When Ti2ZrBa3O9 in P-3m1, No. 164 is calculated with PBEsol, the cell parameter a is 5.707 angstrom, the c is 7.000 angstrom, the mass density is 6.248 g/cm³ and the average nearest-neighbor distance is 2.154 angstrom.
We ran PBE on GaAlAs2 in Cm, No. 8 (ordered, space group Cm, 56% unlike pairs) (remark: doubtful: it includes the strain energy of another functional's geometry) and found that its energy difference ΔE with respect to the Cm arrangement having 44% dissimilar-atom pairs is 0.507 meV atom⁻¹.
We ran PBE on delta-Ga2O3 and found that its mean atomic volume is 10 Å3/atom. Experimentally, Ga2O3 (C2/m) has a volume of 10.44 Å³/atom (273 K, diffraction).
When ZnMn2Se4 in Fd-3m (+1% uniaxial strain along [001]) is calculated with PBEsol, the total magnetic moment per atom is 1.1 μ_B/atom.
When InAg7O4 in C2/m is calculated with PBEsol, the mass density is 7.317 g/cm³, the average nearest-neighbor distance is 2.080 angstrom, the cell parameter a is 7.278 angstrom, the lattice parameter b is 6.254 angstrom, the c is 9.594 angstrom and the β angle of the conventional unit cell is 103.9 degrees.
We ran TPSS on Co3Mg2O5 in I-4m2, No. 119 (remark: doubtful: it includes the strain energy of another functional's geometry) and found that its enthalpy of formation is -1.4 eV atom⁻¹.
We ran PBEsol on NbLaO4 in P21, No. 4 and found that its enthalpy of formation is -3.1 eV atom⁻¹.
When WNbS4 in Cm, No. 8 (+2.4% biaxial strain parallel to (100)) is calculated with LDA, the density of electronic states g(E) within roughly 0.2 eV on either side of the Fermi level is 0.438 states/eV per atom.
We ran r2SCAN on Cd2Ru2LaB in P4/mmm, No. 123 (+1.5% biaxial strain parallel to (001)) and found that its mean atomic volume is 19 Å3/atom.
We ran PBEsol on SnZr2Hf2O10 in R-3m, No. 166 and found that its mean atomic volume is 11 Å3/atom.
When C in R-3m, No. 166 is calculated with LDA, the mean atomic volume is 9 Å3/atom. Experiment gives C (Fd-3m) a volume of 5.67 Å³/atom (diffraction).
We ran LDA on TlNaF4 in R-3m, No. 166 and found that its incompressibility is 73 GPa.
When B2NP in P3m1 is calculated with r2SCAN, the mean atomic volume is 9 Å3/atom.
We ran HSE06@PBE on Al7Ga2P3As6 in Cm (-1.5% uniaxial strain along [100]) and found that its computed band gap E_g is 1.9 eV.
We ran HSE06@PBE on monoclinic ZrO2 in P21/c, No. 14 (ε_[010] = +2%, uniaxial) and found that its computed band gap E_g is 5.6 eV. Measurements on unstrained ZrO2 (monoclinic, P21/c) find a band gap of 5.83 eV (direct).
We ran LDA on B6N5P in Cm, No. 8 (+2.4% biaxial strain parallel to (001)) and found that its harmonic average of the effective mass of holes over crystal directions is 0.376 m₀.